Computed values

Within SevenNet-l3i5+D3(BJ) (machine-learned potential), AlSF (Amm2) is found to have a cell volume per atom of 17 Å³ per atom.
Within N12-SX, ordered NaIn0.5Ga0.5Se2 (I-4) is found to have a cell volume per atom of 29 Å³ per atom.
Within r²SCAN, VCrPt6 (P4/mmm) (+0.75% biaxial strain in the (001) plane) is found to have a cell volume per atom of 15 Å³ per atom.
Within PBEsol, α-SnS (Pnma) (remark: doubtful: it relaxed to a cell whose proportions differ from the given one's by over 8%) is found to have a cell volume per atom of 23 Å³ per atom. When SnS (Pnma) is measured, the volume is 24.31 Å³/atom (diffraction).
Ca3BeGe6 (Pm) was studied in HISS, where its cell volume per atom equals 23 Å³ per atom.
Within PBEsol, NiPd5Si3 (I-4m2) (-0.5% uniaxial strain along [100]) is found to have a cell volume per atom of 15 Å³ per atom.
ordered AlAs0.25Sb0.75 (Pc) was studied in r²SCAN, where its cell volume per atom equals 28 Å³ per atom.
Within HSE06, La3Pt3InGaSn (Pm) is found to have a cell volume per atom of 23 Å³ per atom.
BaIn4GeSi2 (P4/mmm) was studied in BEEF-vdW, where its cell volume per atom equals 27 Å³ per atom.
Within MS-PBEl, MnAl (P4/mmm) (-0.75% uniaxial strain along [001]) is found to have a cell volume per atom of 13 Å³ per atom.
La (P6_3/m) was studied in r²SCAN (remark: doubtful: this method may have relaxed the cell to another structure than the given one), where its cell volume per atom equals 37 Å³ per atom. Measurements on La (Fm-3m) find a volume of 37.13 Å³/atom (diffraction).
Ba3SiS4O (R3m) was studied in HSE06, where its cell volume per atom equals 28 Å³ per atom.
14H-SiC (P3m1) was studied in PBEsol, where its cell volume per atom equals 10 Å³ per atom. When it is measured, the volume is 10.35 Å³/atom (diffraction).
Ge2C3 (R3m) (at 2 GPa) was studied in MACE-MPA-0 (machine-learned potential), where its cell volume per atom equals 11 Å³ per atom.
Cd2As3I (C2/c) was studied in PET-OMAD-S+D3(BJ) (machine-learned potential), where its cell volume per atom equals 25 Å³ per atom. In the lab, it shows a volume of 26.35 Å³/atom (diffraction).
BaLaFeNbO6 (I-4) was studied in MS2 (remark: doubtful), where its cell volume per atom equals 13 Å³ per atom.
SrCoHgGa2 (P4/mmm) was studied in LDA, where its cell volume per atom equals 20 Å³ per atom.
Within PBEsol, VCo2Ge (Fm-3m) is found to have a cell volume per atom of 12 Å³ per atom.
Within r²SCAN, MnFe3 (P4/mmm) is found to have a cell volume per atom of 12 Å³ per atom.
CdGaSbS (R3m) was studied in r²SCAN, where its cell volume per atom equals 27 Å³ per atom.
Ag2S3 (R-3m) (at 7.5 GPa) was studied in LDA, where its cell volume per atom equals 16 Å³ per atom.
K2MoF6 (P-3m1) was studied in TPSS, where its cell volume per atom equals 16 Å³ per atom.
AgLiIn2Te4 (Aem2) was studied in PET-OMat-S+D3(BJ) (machine-learned potential), where its cell volume per atom equals 33 Å³ per atom.
Within PBEsol, CdHfPd2 (Fm-3m) is found to have a cell volume per atom of 17 Å³ per atom.
Within BEEF-vdW, PbHgTe2 (P4/mmm) is found to have a cell volume per atom of 33 Å³ per atom.
WZr2S4Se2 (P-6m2) was studied in GFN1-xTB (tight binding) (remark: doubtful: it relaxed to a cell whose proportions differ from the given one's by over 8%), where its cell volume per atom equals 21 Å³ per atom.
Within HSE06, LaZn4Ga2 (Cmmm) (at 20 GPa) is found to have a cell volume per atom of 15 Å³ per atom.
Within r²SCAN, Cs4Hg2AsSb (Amm2) is found to have a cell volume per atom of 46 Å³ per atom.
HgO (F-43m) was studied in LDA, where its cell volume per atom equals 17 Å³ per atom. As measured, HgO (Imm2) has a volume of 16.13 Å³/atom (diffraction).
Mn6Fe3Co2Ni (Cm) (+0.5% biaxial strain in the (001) plane) was studied in PET-OMAD-S (machine-learned potential), where its cell volume per atom equals 10 Å³ per atom.
UAsS (P4/nmm) was studied in r²SCAN, where its cell volume per atom equals 21 Å³ per atom. Experiment gives it a volume of 20.18 Å³/atom (diffraction).
Within PBEsol, Ti4CoPt (P4/mmm) is found to have a cell volume per atom of 15 Å³ per atom.